Calculated properties

Task: estimate the HSE06+D3 result for a free-standing 2D crystal of Hf3Se4Te2 [C2/m] (1 layer).
Answer: computed E_g^dir 0.892 eV

Q: What does DFT-PBEsol give for an AcCFN2(010) slab [P21/m] (8.2 Å film)?
A: The computed E_g^dir is 3.678 eV.

Task: estimate the rVV10 result for a sheet of CaMgP2Se6 [R3] (4 layers).
Answer: computed E_g^dir 1.905 eV

Task: estimate the HSEsol+SOC result for the (100) face of lead oxide (PbO2) [Pnma] (8.1 Å film).
Answer: computed E_g^dir 1.053 eV

Q: What does r²SCAN+rVV10 give for a free-standing 2D crystal of lead zinc selenide (PbZnSe2) [P63mc] (1 layer)?
A: The computed E_g^dir is 0.850 eV.

Task: estimate the HISS result for the (11-20) surface of CsLaSTe [R3m] (8.9 Å film).
Answer: computed E_g^dir 2.969 eV

Task: estimate the DFT-HSE06 result for vacancy-ordered double perovskite Br6Cs2Hf.
Answer: computed E_g^dir 4.522 eV

Task: estimate the HISS result for an As5BGa2In2(100) slab [I-4m2] (7.9 Å film).
Answer: computed E_g^dir 1.162 eV

Q: What does HISS give for La2SeF2Cl2 [R-3m]?
A: The computed E_g^dir is 4.109 eV and the reciprocal of the direction-averaged inverse hole effective mass is 0.889 m0.

Q: What does N12-SX give for the (110) face of strontium platinum hydride (Sr2PtH6) [Cmce] (7.7 Å film)?
A: The computed E_g^dir is 2.980 eV.

Q: What does HSE12 give for Cd4HgSeTe4 [Imm2]?
A: The computed E_g^dir is 1.264 eV and the reciprocal of the direction-averaged inverse hole effective mass is 0.254 m0.

Q: What does HSE03 give for a free-standing 2D crystal of indium gallium sulfide (InGaS2) [Cm] (3 layers)?
A: The computed E_g^dir is 2.743 eV.

Q: What does DFT-r2SCAN give for strontium titanium oxide (SrTiO3) [R-3]?
A: The computed E_g^dir is 4.145 eV.
In experiments on SrTiO3 (cubic perovskite, Pm-3m), the smallest direct gap is 3.77 eV (single crystal, 300 K, spectroscopic ellipsometry).

Task: estimate the DFT-HSE06 result for the (100) face of indium aluminum arsenide (InAl2As3) [Cmc21] (12.3 Å film).
Answer: computed E_g^dir 2.376 eV

Q: What does r²SCAN+rVV10 give for a cubic BaF2(110) slab (6.5 Å film)?
A: The computed E_g^dir is 6.106 eV.
In experiments on bulk BaF2 (Fm-3m), the smallest direct gap is 11.0 eV (far-UV reflectance).

Q: What does PBE0@PBE give for the (111) surface of vacancy-ordered double perovskite Cs2TeCl6 [Fm-3m] (18.1 Å film)?
A: The computed E_g^dir is 4.272 eV.

Q: What does DFT-r2SCAN give for a (11-20) film of Ga4AlN2P3 (about 7 Å thick (on the ordered crystal's own axes), with Sb for the outermost P)?
A: The computed E_g^dir is 1.469 eV.

Q: What does mBEEF give for AsGa3NP [Imm2] (remark: doubtful: the gap is so narrow that the bands may be crossed or inverted)?
A: The computed E_g^dir is 0.123 eV.

Q: What does DFT-HSE06 give for the (110) face of cesium thallium chloride (Cs4TlCl5) [I4] (22.7 Å film)?
A: The computed E_g^dir is 5.149 eV.

Q: What does DFT-PBEsol give for the (110) surface of CaLaAgTe3 [P21/m] (7.7 Å film)?
A: The computed E_g^dir is 1.116 eV.

Q: What does DFT-HSE06 give for strontium sulfide (SrS3) [P-421m]?
A: The computed E_g^dir is 2.651 eV.

Q: What does DFT-HSE06 give for an AgBi2FO3(010) slab [P21/m] (3.5 Å film)?
A: The computed E_g^dir is 4.003 eV.

Task: estimate the HISS result for an AsB5P2Sb2(100) slab [C2] (11.5 Å film).
Answer: computed E_g^dir 1.014 eV

Task: estimate the HSE12s result for the (100) face of potassium sodium scandium fluoride (K2NaScF6) [I4/m] (11.9 Å film).
Answer: computed E_g^dir 7.281 eV

Task: estimate the HISS+SOC result for the (100) face of lithium silver chloride (LiAg3Cl4) [I-42m] (11.6 Å film).
Answer: computed E_g^dir 4.041 eV

Task: estimate the GW (G0W0 from r²SCAN) result for the (11-20) face of calcium silver sulfide (CaAg2S2) [P-3m1] (6.2 Å film).
Answer: computed E_g^dir 2.608 eV

Q: What does DFT-HSE06 give for the (11-20) surface of RbCaCO3F [P-6m2] (10.2 Å film)?
A: The computed E_g^dir is 5.431 eV.

Task: estimate the GW (G0W0 from r²SCAN) result for a (010) thin film of thallium fluoride (TlF) (about 9 Å thick, with In for the outermost Tl).
Answer: computed E_g^dir 4.519 eV

Task: estimate the DFT-HSE06 result for CaCu2S2 [P-3m1].
Answer: computed E_g^dir 2.377 eV

Task: estimate the DFT-PBEsol result for the (11-20) surface of GaBP2 [P3m1] (5.2 Å film) (remark: doubtful: the gap is so narrow that the bands may be crossed or inverted).
Answer: computed E_g^dir 0.209 eV

Task: estimate the HISS result for an As4GaIn4Sb(010) slab [Cm] (8.6 Å film).
Answer: computed E_g^dir 1.727 eV

Q: What does HSEsol give for the (010) face of mercury zinc telluride (HgZnTe2) [Pna21] (8.9 Å film)?
A: The computed E_g^dir is 2.039 eV.